Simulation summary

Compound; Space group; System; Theory; Incompressibility [GPa]; experiment
Zr3O3N2; P-1; -; r2SCAN; 170; -
GdHf6NbO16; P1; -; r2SCAN; 169; -
(VO)2(SO4)2·H2O; P-1; -; r2SCAN+U+rVV10; 46; -
ZrSn3O8; P2/m; -; r2SCAN; 208; -
LISe; Fd-3m; -; r2SCAN; 47; -
sodium cyanamide; C2/m; -; r2SCAN; 47; -
UHf3C4; Cmmm; -; PBEsol; 242; -
CeN; Fm-3m; no spin; r2SCAN; 161; CeN (Fm-3m): bulk modulus = 135.2 GPa (powder, angle-dispersive synchrotron XRD in diamond anvil cell)
fcc protactinium; -; treated as non-magnetic; r2SCAN; 98; Pa (Pa-I, body-centered tetragonal, I4/mmm): bulk modulus = 118 GPa (298 K, isothermal, Birch-Murnaghan fit, high-pressure X-ray diffraction)
Gd2YHO3ClF; P-3m1; -; r2SCAN+rVV10; 60; -
Ra2Ba2O(O2)3; P4/nmm; -; r2SCAN+rVV10; 76; -
MgTaCN; P4/mmm; -; r2SCAN; 260; -
Fe3NiAl4; Pmma; -; r2SCAN; 151; -
YTaBe2Si2; P-3m1; -; r2SCAN; 135; -
NiRu3Al4; P4/mmm; -; r2SCAN; 208; -
Hf3MnCu3Be2; P-62m; -; PBEsol; 137; -
B4As4S7; P-1; -; r2SCAN+rVV10; 30; -
Pd6In2B; Fm-3m; -; r2SCAN; 162; -
Rh4PtCu4Zn7Ge2; P4/mmm; -; r2SCAN; 166; -
norbergite-type Al3BO6; -; -; r2SCAN; 230; -
Nb2MnAl3; P6_3/mmc; -; r2SCAN; 147; -
Mg15TiV4O20; P-1; -; r2SCAN+U; 170; -
In2SbS2; P-3m1; -; r2SCAN+rVV10; 28; -
Ca3AuN; Pm-3m; -; PBEsol; 60; -
MoCoIr2; Cmcm; -; r2SCAN; 303; -
Sr3PbMn4O10; Pmn2_1; -; r2SCAN+U; 122; -
α-sodium molybdate; -; -; r2SCAN+U; 60; -
Co4Si; P-1; -; r2SCAN; 214; -
Ni10Mn3O16; C2/m; -; r2SCAN+U; 167; -
TaO(AsO4); Cmc2_1; -; r2SCAN; 62; -
CrZrNb10Te16; Pm; -; r2SCAN; 53; -
Ba2La12PdTe13; R-3; -; r2SCAN+rVV10; 53; -